Computed values

[DFT-PBEsol] Ag2ZnVTe4 (space group No. 82): formation energy = -0.08 eV/atom
[MACE-MPA-0 (machine-learned potential)] ZrPdAg (space group No. 129): formation energy = -0.37 eV/atom
[DFT-PBEsol] RbAu3S2 (space group No. 164): hole mass (harmonic mean over directions) = 0.382 m_e, shear modulus (Hill average) = 6.06 GPa, Young's modulus (Hill average) = 15.88 GPa, elastic constant C11 = 27.47 GPa, elastic constant C12 = 15.20 GPa
[SevenNet-l3i5 (machine-learned potential)] K3F2Cl (space group No. 71): volume = 25.2 Å³/atom
[DFT-HSE06] Ba2MgAl2As4 (space group No. 12): calculated band gap = 0.89 eV
[DFT-r2SCAN] Pb2Zn2STe2Se (space group Pm): lowest optical phonon at the zone centre (negative if imaginary) = 28.71 cm⁻¹
[r2SCAN+D3(BJ)-ATM+SOC] HfZr2Ti6CN2 (space group No. 8): density of states within about 0.4 eV of the Fermi level = 0.628 states/eV per atom, energy of mixing from Zr3Ti6CN2 and Hf3Ti6CN2 in the C2/m structure = -0.845 meV/atom
[DFT-r2SCAN] NbZrTa2Si2 (space group No. 42): calculated band gap = 0.00 eV
[SevenNet-0 (machine-learned potential)] L12 Ni3Fe (space group No. 221), uniaxially strained by -2% along [110]: energy relative to the unstrained cell = 2.134 meV/atom, uniaxial stress, positive in tension = -3.301 GPa
[PET-MAD-S 1.6+D3(BJ) (machine-learned potential)] ordered Al0.25Ga0.75SF (space group No. 156): shear modulus (Hill average) = 21.58 GPa, Young's modulus (Hill average) = 54.43 GPa, elastic constant C11 = 100.7 GPa, elastic constant C12 = 36.13 GPa, elastic constant C13 = 17.89 GPa, elastic constant C33 = 39.94 GPa
[DFT-r2SCAN] Nb3CuAu2Zn6 (space group No. 65), uniaxially strained by -2.4% along [010]: volume = 15.2 Å³/atom
[DFT-HSE06] WC (space group No. 11): volume = 11.2 Å³/atom; vs expt.: WC (P-6m2): volume = 10.38 Å³/atom (300 K, diffraction)